When NaCl-type yttrium monophosphide is calculated with BLYP, the volume is 23.9 Å³ per atom. In the lab, it shows a volume of 22.69 Å³/atom (diffraction). We ran r²SCAN on CaTlInBrCl3 (space group Cm) and found that its mean electron effective mass is 0.61 electron masses. We ran r2SCAN0 on AgTlSe2O8 (space group C2/m) and found that its calculated smallest direct gap is 2.777 eV. When In₂Al₂N₃P (space group Cm, No. 8) (uniaxial strain ∥ [001]: +1.5%) is calculated with r²SCAN, the energy relative to the unstrained cell is 1.771 meV/atom and the uniaxial stress, positive in tension is 2.478 GPa.